tetragonal dinickel boride (I4/mcm)
functional: PBE
theoretical E_gap: 0.0 eV
experiment: band gap = 0 eV (metallic, no gap)

rhombohedral Al7Cu3Ni (R3m)
functional: r2SCAN
heat of formation: -0.3 eV/atom

WC-type zirconium monosulfide(11-20) surface (P-6m2)
functional: r2SCAN
work function φ: 3.4 eV

rhombohedral Y3CsTe4(0001) surface (R-3m)
functional: PBE
work function φ: 1.6 eV

rhombohedral boron monoselenide (R-3m)
functional: r2SCAN+D4
crystal density: 4.57 g/cm³

tetragonal strontium fluoroberyllate (I41/amd)
functional: r2SCAN
crystal density: 3.48 g/cm³
E_hull (compound itself excluded from the hull): 28 meV atom⁻¹
atomization energy per atom: 5.42 eV/atom

InOF (R-3m)
functional: r2SCAN+rVV10
theoretical Eg (direct): 2.60 eV

brucite Mg(OH)2 (P-3m1)
functional: r2SCAN+rVV10
volume: 8 A^3/atom
experiment: volume = 8.15 Å³/atom (diffraction)